First-principles data

AlGa5P6 [Cm, No. 8] / HSE06@PBE / calculated energy gap: 2.28 eV
HfIn2MgO6 (11-20) [P-3m1, No. 164], 7.0 Å slab / HSE06@PBE / calculated energy gap: 3.37 eV
O3SYb4 [Pm-3m, No. 221] / WC / calculated energy gap: 0.00 eV
FeSTe [Pmn21, No. 31] / LAK / calculated energy gap: 0.70 eV
scandium monophosphide (ScP) [P63/mmc, No. 194], (11-20) slab, 3.7 Å slab / PBE / calculated energy gap: 0.99 eV [lab value: bulk ScP (Fm-3m): band gap 1.1 eV]
GaS [R3m] / LDA / calculated energy gap: 1.35 eV [lab value: GaS (3-layer polytype, R3m): band gap 2.53 eV (nanostructure, optical)]
ordered Ga0.2Al0.8As (100) [I-4, No. 82], 13.5 Å slab / HSE06 / calculated energy gap: 1.09 eV
ordered Hf0.5Ti0.5Si2 [F222, No. 22] / PBE / calculated energy gap: 0.00 eV
β-TaNO [P21/c], (001) surface, 10.1 Å film / BLYP / calculated energy gap: 1.84 eV [lab value: bulk TaNO (P21/c): band gap 2.4 eV]
OSSn (001) [P213, No. 198], 5.7 Å slab / PBEsol / calculated energy gap: 0.55 eV
copper (Cu), (111) slab, approx. thickness 10 Å, Ni instead of the outermost Cu / PBEsol / calculated energy gap: 0.00 eV
rucklidgeite (PbBi2Te4) [R-3m] / r2SCAN+rVV10 / calculated energy gap: 0.83 eV [lab value: band gap 0.23 eV (an indirect gap, at 17 K, by angle-resolved photoemission, on a single crystal)]
HfSe4V [P2/m, No. 10], freestanding sheet, thickness of 2 layers / LDA / calculated energy gap: 0.00 eV
β-tritin tetranitride [P63/m, No. 176] / PBE+D3(BJ) / calculated energy gap: 0.00 eV [lab value: Sn3N4 (γ, spinel, Fd-3m): band gap 1.55 eV]
2H-copper indium oxide [P63/mmc, No. 194] / PBE / calculated energy gap: 0.44 eV
BrClCs2I4Sn [I4mm, No. 107] / PBEsol / calculated energy gap: 0.23 eV